When LaIrPtSi$_{2}$ (P4/nmm, tetragonal) is calculated with DFT (r2SCAN), the bulk modulus is 166 GPa.
When TaS$_{2}$ (R$\bar{3}$m, rhombohedral) (at 2 GPa) is calculated with M06-SX, the theoretical band gap is 0.00 eV.
When Cu3MnSe2S2 (Cmm2) is calculated with optB88-vdW, the density of states within about 0.2 eV of the Fermi level is 0.377 states/eV per atom, the spin polarisation near the Fermi level is 97.69 % and the largest spin moment on one atom is 2.408 μB.
When B$_{5}$AlN$_{4}$P$_{2}$ (R3, rhombohedral) (+1% biaxial strain in (0001), no Poisson relaxation) is calculated with PBE0, the theoretical smallest direct gap is 4.225 eV.
We ran GFN1-xTB (tight binding) on cooperite (PtS) ((001) in-plane biaxial strain of +0.75%) (remark: doubtful: it relaxed to a cell whose proportions differ from the given one's by over 8%) and found that its energy relative to the unstrained cell is 0.498 meV/atom and its mean in-plane stress, positive in tension is 0.598 GPa.
We ran DFT (LDA) on Y$_{4}$Co$_{4}$InGa (C2, monoclinic) (ISPIN = 1) and found that its volume is 17.7 Å³ per atom.
When Hf$_{8}$Ir$_{4}$As$_{3}$P (Cm, monoclinic) is calculated with DFT (r2SCAN), the density of states within about 0.4 eV of the Fermi level is 0.507 states/eV per atom.
We ran hybrid DFT (HSE06) on Co$_{7}$Ag (Fm$\bar{3}$m, cubic) (using the Rh$_{7}$Ag cell parameters) and found that its magnetic moment is 1.84 μB per atom.
When K2SnI6 (P4/mnc) is calculated with DFT (LDA) (remark: doubtful: it includes the strain energy of another functional's geometry), the energy relative to the Fm-3m structure is -34.36 meV/atom.
When AgCd$_{2}$AlSe$_{4}$ (I$\bar{4}$2m, tetragonal) is calculated with DFT (r2SCAN), the elastic constant C33 is 65.08 GPa, the elastic constant C44 is 23.45 GPa, the Poisson's ratio (Hill average) is 0.363, the longitudinal speed of sound in a polycrystal is 3.842 km/s, the transverse speed of sound in a polycrystal is 1.784 km/s and the elastic Debye temperature is 200.1 K.
We ran DFT (PBEsol) on SrCaMg$_{2}$Ag$_{4}$ (Pmm2, orthorhombic) ((010) in-plane biaxial strain of +1.2%) and found that its volume is 23.8 Å³ per atom.
When Cu$_{2}$GeSe$_{3}$ (Cm, monoclinic) (using the Cu$_{2}$GeS$_{3}$ cell parameters) is calculated with HSE12, the density of states within about 0.4 eV of the Fermi level is 0.163 states/eV per atom.
We ran DFT (PBEsol) on WNi4 (I4/m) (-1.2% uniaxial strain along [110]) and found that its volume is 11.2 Å³ per atom. As measured, unstrained WNi4 (I4/m) has a volume of 11.67 Å³/atom (diffraction).
When Ga$_{2}$AlPSe$_{3}$ (Cm, monoclinic) is calculated with hybrid DFT (HSE06), the volume is 23.7 Å³ per atom.
When LaRhIn$_{4}$Si$_{2}$ (P4/mmm, tetragonal) is calculated with PBEsol+DMFT, the largest lasting moment of a d shell in the paramagnet is 0.000 μB, the largest instantaneous moment of a d shell is 1.103 μB and the mass enhancement of the quasiparticles is 1.007.
When Ag$_{2}$Sn$_{2}$SiGeSe$_{8}$ (C2, monoclinic) (-3% biaxial strain in (010), no Poisson relaxation) is calculated with DFT (r2SCAN), the mean distance to the nearest neighbour is 2.413 Å, the shortest distance from Ge to its first shell of neighbours is 2.361 Å and the longest distance from Ge to its first shell of neighbours is 2.368 Å.